Calculated properties

Na2CdCl4 (Pbam)
functional: GW (G0W0@r2SCAN)
calculated bandgap: 6.52 eV

Fe3NiP2 (No. 26)
functional: r2SCAN
calculated bandgap: 0.00 eV

RbSi2O4(OH) (No. 12)
functional: HSE06
calculated bandgap: 6.51 eV

Ba2Sr2Bi2O (No. 139)
functional: r2SCAN+rVV10
calculated bandgap: 0.76 eV

Cs2CuMnCl6 (No. 139)
functional: r2SCANh
calculated bandgap: 1.34 eV

Mg5Se4S (Immm)
functional: HSE06
calculated bandgap: 2.69 eV

CaCo5As3 (No. 63)
functional: r2SCAN
calculated bandgap: 0.00 eV

MnCo5Al4 (No. 166)
functional: r2SCAN
calculated bandgap: 0.00 eV

Ca2BN2Cl (No. 62)
functional: DD-RSH-CAM
calculated bandgap: 5.73 eV
measured: band gap = 3.99 eV (powder, diffuse reflectance)

La2Mn3IrSi4 (No. 115)
functional: r2SCAN
calculated bandgap: 0.00 eV

MgTeO4 (No. 13)
functional: HSE06
calculated bandgap: 3.62 eV

CuBSeS (No. 24)
functional: HSE06
calculated bandgap: 2.58 eV